Calculated properties

According to DFT (PBEsol), Ca2AgCuAs2 in P-6m2 has a mean atomic volume of 20.6 Å^3/atom.
At the r2SCAN+D3(BJ) level, Ag2KCsTe2 in P-3m1, No. 164 shows a mean atomic volume of 33.6 Å^3/atom.
According to rev-vdW-DF2, SnLiSb in P3m1, No. 156 has a mean atomic volume of 27.2 Å^3/atom.
According to r2SCAN+SOC, AgCu5 in P4/mmm (+1.5% uniaxial strain along [110]) has a mean atomic volume of 12.5 Å^3/atom.
At the r2SCAN+SOC level, LuCaNaH6 in P-6, No. 174 (biaxially strained by -1.5% in the (0001) plane) shows a mean atomic volume of 10.5 Å^3/atom.
According to PET-OMAD-S (machine-learned potential), SnMg4Te5 in Immm, No. 71 has a mean atomic volume of 26.7 Å^3/atom.
At the hybrid DFT (HSE06) level, ZnPt2Sc3 in P4/mmm, No. 123 shows a mean atomic volume of 18.1 Å^3/atom.
At the DFT (PBEsol) level, Ru2HfSi in Fm-3m, No. 225 shows a mean atomic volume of 14.3 Å^3/atom.
According to MS2, AlAgO2 in I-42d, No. 122 has a mean atomic volume of 12.6 Å^3/atom. As measured, AlAgO2 (P63/mmc) has a volume of 11.09 Å³/atom (diffraction).
At the DFT (PBEsol) level, Al3GaAs3Sb in P3m1, No. 156 (biaxially strained by +2.4% in the (0001) plane) shows a mean atomic volume of 25.2 Å^3/atom.
According to DFT (LDA), Zn2PdLaSi in Imm2, No. 44 has a mean atomic volume of 17.9 Å^3/atom.
According to DFT (PBEsol), In2Zr3Hf in P-3m1, No. 164 has a mean atomic volume of 21.5 Å^3/atom.
At the DFT (PBEsol) level, Sn2SrBaN4 in I-4, No. 82 (-0.5% strain applied along the [110] axis) shows a mean atomic volume of 17.5 Å^3/atom.
According to DFT (r2SCAN), CuFe4Cr in F-43m, No. 216 has a mean atomic volume of 13.1 Å^3/atom.
According to DFT (LDA), Y2Ag2ZnHgGa4 in C222 has a mean atomic volume of 18.5 Å^3/atom.
At the Tersoff (force field) level, 2H-Ge (biaxially strained by +1.6% in the (0001) plane) shows a mean atomic volume of 23.2 Å^3/atom. In the lab, unstrained Ge (Fd-3m) shows a volume of 22.64 Å³/atom (298 K, diffraction).
According to DFT (r2SCAN), Mg2Zn2SeTe3 in Cm has a mean atomic volume of 29.4 Å^3/atom.
At the PET-OMat-S (machine-learned potential) level, MoKCl6 in R-3, No. 148 shows a mean atomic volume of 31.3 Å^3/atom.
At the DFT (LDA) level, 3C-AlN (biaxially strained by +1% in the (001) plane) shows a mean atomic volume of 10.3 Å^3/atom. In experiments on unstrained AlN (P63mc), the volume is 10.43 Å³/atom (diffraction).
At the DFT (PBEsol) level, SbGa3Se4S2 in Cm, No. 8 shows a mean atomic volume of 25.1 Å^3/atom.
According to PBEsol+D3(BJ), orthorhombic SiS2 (+3% strain applied along the [100] axis) (remark: doubtful: it relaxed to a cell whose proportions differ from the given one's by over 8%) has a mean atomic volume of 22.1 Å^3/atom. Experiment gives unstrained SiS2 (Ibam) a volume of 24.65 Å³/atom (diffraction).
At the PET-OMat-S (machine-learned potential) level, Ni2LaBaAs2 in P-3m1, No. 164 shows a mean atomic volume of 22.6 Å^3/atom.
According to DFT (r2SCAN), SnFe2Ge in Immm, No. 71 has a mean atomic volume of 13.3 Å^3/atom.
According to DFT (r2SCAN), Sn2Sc6SiTe3 in C2/m, No. 12 has a mean atomic volume of 24.9 Å^3/atom.